Calculations on Lu₂C₃N₆ (No. 155) with hybrid DFT (HSE06) yield a V/N of 15.4 A^3/atom. Experimentally, it has a volume of 15.16 Å³/atom (293 K, diffraction). With DFT-PBEsol, we obtain for BaWO4 (I41/amd) an E_f of -2.67 eV per atom. Experiment gives BaWO4 (I41/a) a formation enthalpy of -407.7 kcal/mol (298 K). Calculations on AuZrPO₅ (No. 15) with DFT (r2SCAN) yield an avg. NN distance at the Au site (3 neighbors) of 2.291 Å. Calculations on TiNbMoCu (No. 216) (+1% biaxial strain parallel to (001)) with hybrid DFT (HSE06) yield a computed band-gap energy of 0.00 eV. Calculations on TiAl (No. 8) with hybrid DFT (HSE06) yield a computed band-gap energy of 0.00 eV. In experiments on TiAl (phase not stated), the band gap is 0 eV (metallic, no gap). Calculations on ordered NbW₀.₅Mo₀.₅ (No. 225) with optB88-vdW yield a V/N of 17.0 A^3/atom. With hybrid DFT (HSE06), we obtain for SrCo₂Pb₂ (No. 139) (in the unit cell of SrCo₂Sn₂) a density of electronic states g(E) within roughly 0.2 eV on either side of the Fermi level of 0.244 states/eV per atom. With DFT (r2SCAN), we obtain for BeZn₃S₂TeSe (No. 38) an ε∞ (isotropic average) of 6.135 and an orientationally averaged refractive index in the long-wavelength limit of 2.477. With hybrid DFT (HSE06), we obtain for Mg₃Co₄Si₄ (No. 217) (remark: doubtful: it includes the strain energy of another functional's geometry) an E_f of -0.17 eV per atom. With DFT (r2SCAN), we obtain for SrLaPd2Sb2 (P-3m1) a bulk modulus B of 70 GPa. Calculations on CaMgZn₂Cd (No. 119) with hybrid DFT (HSE06) yield a density of electronic states g(E) within roughly 0.2 eV on either side of the Fermi level of 0.442 states/eV per atom. Calculations on AlGaSe₅ (No. 82) with SCAN+rVV10 yield a computed band-gap energy of 1.96 eV.